Simulation summary

| compound | symmetry | case | measured | functional | result |
|---|---|---|---|---|---|
| B4 MgO | - | (11-20)-oriented surface, film thickness 9.9 Å | MgO (Fm-3m): electron affinity 1 eV | vdW-DF-C09 | CBM depth below vacuum 2.28 eV |
| ordered SnS1.25Se0.75 | R3m | point defect S_Sn[0] (next to 3 S and 3 Se), 24 atoms per supercell | undoped SnS1.25Se0.75 (alloy, P-3m1): optical gap 1.71 eV (300 K, piezoreflectance) | DFT-PBEsol | calculated largest eigenvalue gap in the neighborhood of the Fermi level 0.531 eV; calculated E_LUMO − E_HOMO 0.531 eV |
| ellisite (Tl3AsS3) | - | - | - | DFT (r2SCAN) | calculated bandgap energy 1.34 eV |
| Ni | - | (0001) slab, thickness ≈ 10 Å, Cu substituted for the outermost Ni | - | DFT (r2SCAN) | average DOS within approximately ±0.2 eV of the Fermi level 0.926 states/eV per atom; spin polarisation in the vicinity of the Fermi level -65.55 %; largest atomic spin magnetic moment 0.721 μB |
| VO2 | - | (100) slab, film thickness ~11 Å | - | vdW-DF2 | net magnetization 0.33 μ_B/atom |
| ordered Cd0.25Mg0.5Zn0.25S0.75Se0.25 | Cm | - | - | DFT (r2SCAN) | V/N 23.3 Å3/atom |
| orthorhombic NiGe | Pnma | (010)-oriented surface, film thickness 5.2 Å | - | DFT (LDA) | WF 4.49 eV |
| Ca2CdGe | Fmmm | - | - | PET-OMAD-S (machine-learned potential) | G_H 25.99 GPa; isotropic Young's modulus in the Voigt–Reuss–Hill (VRH) scheme 64.60 GPa; polycrystalline Poisson's ratio ν (Hill average) 0.243 |